Mg6IrRh2 (P-3m1) | LAK | density of states within about 0.2 eV of the Fermi energy: 0.310 states/eV per atom
MnSb2O6 (P-31m) | DFT (r2SCAN) | cell volume per atom: 12.1 Å³/atom; vs measured: volume = 12.16 Å³/atom (298 K, diffraction)
triclinic CuGa2LiS3Se (P1) | HSEsol | longitudinal wave speed cL in a polycrystal: 5.048 km s⁻¹ | shear sound speed (polycrystalline): 2.699 km s⁻¹ | θD from elastic constants: 333.3 K
monoclinic BiHgOTe (C2) | TASK | average electron effective mass: 0.35 mₑ